Calculated properties

Task: estimate the DFT-LDA result for the Zr-Ti-Co-Ni compound ZrTiCo2Ni12 (I4/mmm, No. 139).
Answer: MAE per atom (> 0 for easy axis) -0.055 meV atom⁻¹, magnetocrystalline anisotropy energy per unit volume (positive values favor an easy axis) -0.811 MJ/m³, orbital magnetic moment of the most magnetic element 0.132 Bohr magnetons, excess enthalpy over a mechanical mixture of P4/mmm TiCoNi6 and P4/mmm ZrCoNi6 3.609 meV atom⁻¹, Poisson's ratio (Voigt–Reuss–Hill average) 0.321 and speed of sound (longitudinal, polycrystalline) 6.232 km s⁻¹

Task: estimate the DFT-LDA result for CrGa2S4 (chromium gallium sulfide) (P-3m1, No. 164) (remark: doubtful).
Answer: MAE per atom (> 0 for easy axis) -0.042 meV atom⁻¹, magnetocrystalline anisotropy energy per unit volume (positive values favor an easy axis) -0.364 MJ/m³ and orbital magnetic moment of the most magnetic element -0.011 Bohr magnetons

Experiment gives CoPt (P4/mmm) a magnetic anisotropy constant of 4.9 MJ/m³.
Q: What does DFT (PBEsol) give for L10 CoPt (P4/mmm) (remark: doubtful)?
A: The MAE per atom (> 0 for easy axis) is 0.694 meV atom⁻¹ and the magnetocrystalline anisotropy energy per unit volume (positive values favor an easy axis) is 8.611 MJ/m³.